We ran rVV10 on TiSeHI [R3m] (remark: without LO-TO splitting) and found that its highest optical phonon frequency at Γ is 853 1/cm. We ran GW (G0W0@r2SCAN) on Zn<sub>2</sub>Si<sub>2</sub>PAs<sub>3</sub> [C2, no. 5] (biaxially strained by +3% in the (001) plane, cell otherwise fixed) and found that its computed E<sub>g</sub>^dir is 1.798 eV. When V<sub>6</sub>Mo<sub>3</sub>TiCr<sub>2</sub> [Immm, no. 71] is calculated with SCAN+rVV10, the computed energy band gap is 0.00 eV. When Sc<sub>2</sub>InAlN<sub>4</sub> [Cmmm, no. 65] is calculated with r²SCAN (remark: without LO-TO splitting), the highest optical phonon frequency at Γ is 677 1/cm. Experimentally, TaMoN (P4/nmm) has a volume of 12.34 Å³/atom (diffraction). We ran PET-MAD-S 1.6 (machine-learned potential) on TaMoN [P4/nmm, no. 129] and found that its mean atomic volume is 12.4 Å3/atom. We ran PBEsol on Cd<sub>5</sub>Hg<sub>2</sub>S<sub>6</sub>Se [Imm2, no. 44] (uniaxially strained by +2% along [100]) and found that its strain-induced change in total energy is 1.492 meV per atom and its applied uniaxial stress (σ > 0 for tension) is 0.948 GPa. When BaZrAs2O8 [P-3] is calculated with MACE-MPA-0+D3(BJ) (machine-learned potential), the Voigt–Reuss–Hill shear modulus is 21.43 GPa, the Young's modulus E in the Hill approximation is 53.66 GPa, the stiffness matrix element C11 is 65.69 GPa, the stiffness matrix element C12 is 7.82 GPa, the stiffness matrix element C13 is 31.74 GPa and the stiffness matrix element C33 is 52.88 GPa. We ran r2SCAN+rVV10 on MgFe<sub>2</sub>O<sub>3</sub> [C2/m, no. 12] (1.5 GPa) (remark: not the ground state) and found that its highest spin magnetic moment among all atomic sites is 3.484 μ_B.